Simulation summary

When gallium(III) nitride is calculated with BSE on r2SCAN, the X-ray linear dichroism (XLD) at the nitrogen K edge is 0.91 Mb and the energy of the first N K-edge peak below the conduction band minimum (BSE) is -2.9 eV. We ran HSEsol on wurtzite magnesium telluride and found that its formation energy per atom is -1.02 eV/atom. Experimentally, it has a formation enthalpy of -208 kJ/mol, or -1.08 eV/atom (powder, tabulated experimental enthalpy). We ran phonons at Γ and the response to a field (r2SCAN+rVV10) on Bi$_2$OS$_2$ [C2/m, No. 12] and found that its AMSET input static dielectric constant ε$_0$ is 34.4 and its effective polar optical phonon energy ħω_po is 34 meV. We ran r2SCAN on ZnBe$_2$Te$_3$ [Cc, No. 9] and found that its highest principal lattice thermal conductivity (LTC) at 300 K from an r2SCAN phonon BTE calculation is 18.68 W/m·K and its r2SCAN gain in phonon thermal conductivity at 300 K with all elements monoisotopic is 7.93 %. When NiZnSn [F-43m] is calculated with r2SCAN+rVV10, the atomic volume is 16.7 Å^3/atom. We ran r2SCAN+rVV10 on Cu$_2$InAlSe$_4$ [I-4, No. 82] and found that its formation energy per atom is -0.63 eV/atom. When CdGa$_4$As$_4$S [I-4, No. 82] is calculated with r2SCAN+rVV10, the theoretical band gap E$_g$ is 0.91 eV. When Gd$_3$ScO$_6$ [Cmc2$_1$, No. 36] is calculated with r2SCAN+rVV10, with HSE06's ε∞, the static dielectric constant κ is 16.2.